Calculated properties

According to HSE, PbSiO4 in P2221 has a computed lowest direct bandgap of 3.035 eV.
At the GGA-PBEsol level, Al3BN2P2 in P-4m2, No. 115 (biaxial ε_∥ = +2.4%, (001) plane) (remark: without LO-TO splitting) shows a highest-frequency Γ mode without LO–TO splitting of 692 cm^-1.
At the HSE level, LiRbKAs in F-43m, No. 216 shows a V/N of 33 Å³ per atom.
According to HSE, K3Lu3SeS5 in P31m, No. 157 has a ρ_calc of 4.723 g cm⁻³, a mean nearest-neighbor separation of 2.841 angstrom, an a-axis lattice constant of 6.868 angstrom, a c lattice constant of 7.586 angstrom, a mean interatomic distance between selenium and its 3 nearest neighbouring atoms of 2.831 angstrom and a mean interatomic distance between sulfur and its 3 nearest neighbouring atoms of 2.717 angstrom.
At the r²SCAN level, Hf3TiPd2 in P4mm, No. 99 shows an a-axis lattice constant of 3.230 angstrom, a c lattice constant of 10.61 angstrom, a ρ_calc of 11.95 g cm⁻³, a mean nearest-neighbor separation of 2.830 angstrom and a mean interatomic distance between titanium and its 14 nearest neighbouring atoms of 3.033 angstrom.
At the DFT-LDA level, galena (PbS) in Fm-3m (+1% uniaxial strain along [110]) shows a min. optical phonon freq. at Γ (imag. as negative) of 73.61 cm^-1.
At the rev-vdW-DF2 level, TiSb2Rh9 in P-3m1, No. 164 (with the lattice vectors of TiV2Rh9) shows a D(E) averaged from about 0.4 eV below to about 0.4 eV above E_F of 0.659 states/eV per atom.
At the r²SCAN level, Li2O in Pnma, No. 62 (uniaxially strained by -0.5% along [010]) shows a min. optical phonon freq. at Γ (imag. as negative) of 159.8 cm^-1, a mean high-frequency relative permittivity of 2.867 and a direction-averaged n(0) of 1.693. In experiments on unstrained Li2O (Fm-3m), the electronic permittivity is 2.68 (infrared reflectivity) and the refractive index is 1.64 (at 590 nm).
According to HSE, LuZrZnCd in I4/mmm, No. 139 has a V/N of 22 Å³ per atom.
According to DFT-LDA, NiC2N2SeS in Cm, No. 8 has a computed energy band gap of 0.0 eV.
At the GGA-PBEsol level, Ag2ZnTiTe4 in I-4, No. 82 shows a min. optical phonon freq. at Γ (imag. as negative) of 29.53 cm^-1.
At the r²SCAN level, IrPt2 in Immm, No. 71 shows a ρ_calc of 21.61 g cm⁻³, a mean nearest-neighbor separation of 2.736 angstrom, an a-axis lattice constant of 2.787 angstrom, a cell parameter along the b axis of 3.884 angstrom, a c lattice constant of 8.269 angstrom and a ⟨d⟩ from the Ir site to its 12 NNs of 2.761 angstrom.